Computed values

| Formula | Symmetry | Case | Theory | Cell volume per atom [Å3/atom] | experiment |
|---|---|---|---|---|---|
| Hf3Sn | P63/mmc, hexagonal | - | MACE-MPA-0 (machine-learned potential) | 21.7 | - |
| YAg2Ga2 | I4/mmm, tetragonal | - | DFT (LDA) | 18.8 | - |
| PbCdSn4S6 | P2/m, monoclinic | at 6 GPa | DFT-PBEsol | 21.6 | - |
| Zn2SnSiO6 | R3, rhombohedral | - | DFT-PBEsol | 9.8 | - |
| Hf2Al2C | R-3m, rhombohedral | - | DFT-r2SCAN | 17.7 | - |
| Si2CO6 | C2 | - | r²SCAN+D3(BJ) | 10.2 | - |
| PdNb2Te6 | C2/m, monoclinic | - | r²SCAN+rVV10 | 27.3 | - |
| Ti3ZrBi2P2 | P-6m2, hexagonal | at 2.5 GPa | DFT-PBEsol | 18.6 | - |
| C4H5NO4S | P-1, triclinic | +1.5% biaxial strain in the (001) plane | HSE06+D3 | 10.2 | unstrained C4H5NO4S (P-1): volume 10.29 Å³/atom (150 K, diffraction) |
| IrTe6Br3 | R-3c, rhombohedral | -0.75% uniaxial strain along [0001] | r²SCAN+rVV10 | 31.0 | - |
| Ba2SrAlO | P4/mmm, tetragonal | - | MACE-MPA-0 (machine-learned potential) | 31.4 | - |
| Be2SnGeBi4 | I-4 | - | DFT-r2SCAN | 29.5 | - |